Simulation summary

Na$_{4}$CdAs$_{2}$ (R-3m), (11-20)-oriented surface, film thickness 5.1 Å by HISS -> ionization potential 3.6 eV
SrMg$_{4}$Zn (Pmma), V$_{Zn}^{0}$ center, 48-site supercell, all Δμ = 0 relative to the elemental phases by DFT (PBEsol) -> formation energy 0.7 eV
K3Na3Cd3Sn2PbS12 (C2) by PET-OMAD-S (machine-learned potential) -> volume 27 Å³ per atom
Cs$_{2}$NaFeH$_{6}$ (P-3m1), (11-20)-oriented surface, film thickness 12.3 Å by HSE06 hybrid DFT -> electron affinity 1.4 eV
hexagonal Sb$_{2}$Te (P-3m1), I$_{Te}$ center (6-fold site), 1 out of 12 by r²SCAN+D3(BJ) -> density of states within about 0.4 eV of the Fermi level 0.313 states/eV per atom
Ti$_{3}$Te, (111)-oriented film, approximately 7 Å thick, with Hf on the outermost Ti sites by HSEsol+SOC (remark: doubtful) -> theoretical smallest direct gap 0.272 eV
MgSc$_{2}$Ge$_{2}$ (P4/mbm) by r²SCAN+D3(BJ)-ATM -> formation energy -0.8 eV per atom
Sc3RuGa2Al3 (P-62m), (10-10) surface, 11.4 Å film by HSE06 hybrid DFT -> work function 3.7 eV
2H-NbSe$_{2}$ by HISS -> density of states within about 0.4 eV of the Fermi level 0.601 states/eV per atom
L10 TiAl by PBEsol+DMFT -> largest lasting moment of a d shell in the paramagnet 0.301 μB, largest instantaneous moment of a d shell 1.659 μB
Zr3N2 (R3m) by HSE06 hybrid DFT -> theoretical band gap 0.0 eV
Ti2WRh (P4/mmm), (110) surface, 8.7 Å film by HSE06 hybrid DFT (remark: doubtful: it includes the strain energy of another functional's geometry) -> surface energy 2.8 J/m²
ZrTa3Ga2 (Fmm2), (110) surface, 4.5 Å film by BEEF-vdW -> density of states within about 0.2 eV of the Fermi level 0.811 states/eV per atom
wolframite-type NiWO$_{4}$, (110)-oriented surface, film thickness 3.5 Å by DFT (PBEsol) (remark: not the ground state) -> net magnetic moment 0.3 μB per atom
K$_{2}$MgZrSeS$_{3}$ (Pm) by HSE06 hybrid DFT -> theoretical band gap 1.8 eV
Tl$_{2}$Hg$_{3}$Se$_{4}$ (C2/c), In$_{Tl}$ center, 1 out of 8 by HSE06 hybrid DFT -> theoretical widest gap near the Fermi level 1.711 eV, theoretical gap between filled and empty levels 1.711 eV [measured: undoped Tl2Hg3Se4 (C2/c): optical gap = 1.57 eV (at an unstated temperature)]
Ti$_{4}$Ta$_{3}$NbC$_{8}$ (P-1), Si$_{C}$ center (site 4 of 4), 1 out of 16 by r2SCAN meta-GGA -> substitution energy 3.7 eV
CrRu$_{2}$Co (P4/mmm) by r2SCAN meta-GGA (remark: doubtful) -> density of states within about 0.4 eV of the Fermi level 0.985 states/eV per atom, spin polarisation near the Fermi level -16.54 %, largest spin moment on one atom 2.680 μB
Fr$_{2}$AsCl$_{5}$ (I4mm) by DFT (PBEsol) -> theoretical widest gap near the Fermi level 3.082 eV, theoretical gap between filled and empty levels 3.082 eV
Mn5Fe2 (C2/c) by MEAM (force field) -> shear modulus (Hill average) 37.27 GPa, Young's modulus (Hill average) 102.9 GPa, Poisson's ratio (Hill average) 0.380, longitudinal speed of sound in a polycrystal 5.072 km/s, transverse speed of sound in a polycrystal 2.230 km/s, elastic Debye temperature 325.3 K
Ca$_{4}$Ir (Pm-3m), Co$_{Ir}$ center, 1 out of 8 by r²SCAN+rVV10 -> density of states within about 0.4 eV of the Fermi level 0.630 states/eV per atom
SnSbTe$_{3}$ (P2$_{1}$/m) by HSE06 hybrid DFT -> density of states within about 0.2 eV of the Fermi level 0.402 states/eV per atom
Nb$_{3}$Ru$_{4}$In (R-3m), Sc$_{Nb}$ center (8-fold site), 1 out of 12 by MS1 (remark: doubtful: it includes the strain energy of another functional's geometry) -> substitution energy -1.5 eV
NbMo4, (010) film, about 9 Å thick ({110} on the underlying cubic axes), with Re for the outermost Mo by SG4 -> density of states within about 0.2 eV of the Fermi level 0.860 states/eV per atom
Ca$_{4}$Co$_{4}$BC$_{3}$ (I4mm) by OFR2 (remark: doubtful: it includes the strain energy of another functional's geometry) -> formation energy -0.2 eV per atom
NiAs-type MgTe (P6$_{3}$/mmc), (11-20)-oriented surface, film thickness 6.3 Å by r2SCAN meta-GGA -> ionization potential 5.7 eV
AgCuAl$_{4}$ (P3m1), Al$_{Cu}^{0}$ center, 24-site supercell, all Δμ = 0 relative to the elemental phases by r2SCAN meta-GGA (remark: doubtful) -> formation energy -0.3 eV
Cu3Zn (Pm-3m) by DFT (PBEsol) -> volume 12 Å³ per atom
D019 Fe$_{3}$Ge, (10-11)-oriented surface, film thickness 9.0 Å by WC -> net magnetic moment 1.6 μB per atom
Hf2ZrC3 (I4/mmm), (100) surface, 9.8 Å film by optB88-vdW -> work function 3.7 eV
CuAuAg7 (P312) by r2SCAN meta-GGA -> density 11.22 g/cm³, mean distance to the nearest neighbour 2.839 Å, lattice constant a 4.963 Å, lattice constant c 7.044 Å, mean distance from Au to its 12 nearest neighbours 2.863 Å, mean distance from Cu to its 12 nearest neighbours 2.854 Å
Hf$_{2}$InN (R-3m), C$_{N}$ center, 1 out of 7 by MACE-MPA-0 (machine-learned potential) -> substitution energy 1.2 eV